Formula  Symmetry  Functional  Volume [Å³ per atom]  measured
Fe2RbSe2S  Cmcm, No. 63  r²SCAN+rVV10  25.0  -
Al3Cu3Ta4Si2  Amm2, No. 38  GGA-PBE  14.4  -
barium antimonate  P-31m, No. 162  r2SCAN meta-GGA  15.8  volume 15.59 Å³/atom (294 K, diffraction)
FeLiF3  Cc, No. 9  r²SCAN+U  10.7  -
lanthanum nitride  Pnma, No. 62  r²SCAN+rVV10  18.5  LaN (Fm-3m): volume 18.50 Å³/atom (diffraction)
Cs2AgBiBr6  Fm-3m  r²SCAN+rVV10  35.5  -
LaHBr2  P63/mmc, No. 194  GGA-PBE  29.3  -
ordered Mg0.8Zn0.2O  C2/m, No. 12  r2SCAN meta-GGA  9.4  -
Be2EuSrSi2  P-3m1, No. 164  r2SCAN meta-GGA  20.7  -
RbCsO  R-3m, No. 166  rev-vdW-DF2  30.8  -
Y2GeI2  R-3m, No. 166  r²SCAN+rVV10  32.4  -
Cr3Ga2O8  R-3m, No. 166  r²SCAN+U  10.4  -
gallium(III) telluride  Imm2, No. 44  r²SCAN+rVV10  31.3  -
Pd2MnTi  I4/mmm, No. 139  r2SCAN meta-GGA  15.0  -
lithium hexahydroxoplatinate(IV)  P-3, No. 147  r²SCAN+D4  7.3  -
beryllium molybdate  P6422, No. 181  r2SCAN meta-GGA  15.9  -
NaHfI5  C2/m  r2SCAN meta-GGA  40.5  -
Ag2BaAs2  I4/mmm, No. 139  r2SCAN meta-GGA  23.5  volume 23.02 Å³/atom (295 K, diffraction)
U2CeO6  I4/mmm, No. 139  r²SCAN+U  13.6  -
potassium ozonide  Cmcm, No. 63  r2SCAN meta-GGA  16.7  KO3 (I4/mcm): volume 16.64 Å³/atom (253 K, diffraction)
IrMgCaSrO6  P1, No. 1  r2SCAN meta-GGA  11.9  -
TaPbO4  C2/c, No. 15  r²SCAN+rVV10  13.3  -
MgKRbF4  P-6, No. 174  PBE0  17.1  -
Pd4Ni3Co  P4/mmm, No. 123  r2SCAN meta-GGA  12.9  -
TaKB2O6  Pmn21, No. 31  GGA-PBE  14.1  -
Fe2BaS4  I422, No. 97  r2SCAN meta-GGA  24.8  -
WVBa2O6  Fm-3m, No. 225  r²SCAN+U  13.3  -
IrCoNa2O4  Imma, No. 74  r2SCAN meta-GGA  10.1  -
Al2ThLa  P21/m, No. 11  r2SCAN meta-GGA  28.3  -
SnSbAsTe  P21/m, No. 11  optB86b-vdW  28.2  -
AuRbTe  Pmma, No. 51  r²SCAN+rVV10  35.4  volume 36.20 Å³/atom (diffraction)
lithium tetrafluoronickelate(II)  P2, No. 3  r2SCAN meta-GGA  9.9  -